At the r²SCAN level, Be3GeP2S2 in P-4m2 shows a computed VBM–CBM gap of 2.1 eV. At the HSE06 level, Sn₂ZnO₅ in Pmn2₁ shows a computed VBM–CBM gap of 3.0 eV. According to HSE06, KCuHgSiTe4 in P31 has a computed VBM–CBM gap of 1.2 eV. At the DD-r²SCANH with spin-orbit coupling level, Fe3RuS8 in P2/m shows a computed VBM–CBM gap of 1.7 eV. According to r²SCAN, SnIn₂CaN₄ in Pmn2₁ has a computed VBM–CBM gap of 0.9 eV. At the HSE06 level, CuLu₂KO₄ in P3̄m1 shows a computed VBM–CBM gap of 4.0 eV. At the HSE06 level, Mg₃GeTe in R3m shows a computed VBM–CBM gap of 1.1 eV. According to r²SCAN, Bi₂CaO₄ in C2/c has a computed VBM–CBM gap of 3.0 eV. Measurements on CaTe (Fm-3m) find an optical gap of 4.1 eV. At the HSE06 level, CaTe in Pm-3m shows a computed VBM–CBM gap of 0.4 eV. According to DD-RSH-CAM with spin-orbit coupling, Mg2TeSe in P63/mmc has a computed VBM–CBM gap of 1.5 eV. When GaP (F-43m) is measured, the band gap is 2.3 eV (zinc-blende, indirect). According to TASK, zincblende GaP has a computed VBM–CBM gap of 2.4 eV. At the HSE06 level, Li₂Si₂O₅ in Aem2 shows a computed VBM–CBM gap of 7.2 eV. According to DD-RSH-CAM with spin-orbit coupling, PdCaO₂ in C2/m has a computed VBM–CBM gap of 3.9 eV. At the r²SCAN level, Nb₂CrO₆ in P4₂/mnm shows a computed VBM–CBM gap of 0.1 eV. At the HSE06 level, Bi4MgO9 in P2/c shows a computed VBM–CBM gap of 2.6 eV. At the evGW0 level, BeB2ON2 in Cmc21 shows a computed VBM–CBM gap of 8.9 eV. Experimentally, Ta2ZnO6 (Pbcn) has a band gap of 4.36 eV. According to r²SCANh, Ta₂ZnO₆ in Imm2 has a computed VBM–CBM gap of 4.3 eV. At the HSE06 level, GaHfSb in P4/nmm shows a computed VBM–CBM gap of 0.0 eV. According to r²SCAN+rVV10, DyTlSe₂ in R3̄m (remark: 4f levels left out) has a computed VBM–CBM gap of 1.5 eV. According to HSE06, TmO₂H₂Cl in Pnma (remark: 4f levels left out) has a computed VBM–CBM gap of 6.3 eV. According to DD-r²SCANH with spin-orbit coupling, LaGeSbO6 in P312 has a computed VBM–CBM gap of 6.9 eV. In the lab, CdSiAs2 (chalcopyrite, I-42d) shows a band gap of 1.55 eV (298 K, direct). At the r²SCAN level, CdSiAs₂ in Pna2₁ shows a computed VBM–CBM gap of 1.2 eV. At the DD-RSH-CAM with spin-orbit coupling level, InSe₂ in C2/m shows a computed VBM–CBM gap of 1.0 eV. At the B3LYP level, SnTi₃O₈ in C2/m shows a computed VBM–CBM gap of 4.5 eV. According to an optimally tuned hybrid with spin-orbit coupling, GaIn₂LiAs₂Se₂ in P4̄m2 has a computed VBM–CBM gap of 1.4 eV. According to HSE06, ZnLaON in R3m has a computed VBM–CBM gap of 3.1 eV. According to HSE06, ordered SnTe₀.₅Se₀.₅ in P2₁/m has a computed VBM–CBM gap of 1.0 eV. At the HSE06 level, Ga₂C₃N₆ in R3̄c shows a computed VBM–CBM gap of 3.1 eV. At the r²SCAN level, ReTa₄C₄ in I4/m shows a computed VBM–CBM gap of 0.0 eV. According to HSE06, CaZrB₂O₆ in R3̄ has a computed VBM–CBM gap of 6.3 eV. Experiment gives TlSe (I4/mcm) a band gap of 0.75 eV (tetragonal). At the HSE06 level, tetragonal TlSe shows a computed VBM–CBM gap of 0.5 eV. According to HSE06, RhBO₃ in R3̄c has a computed VBM–CBM gap of 3.1 eV.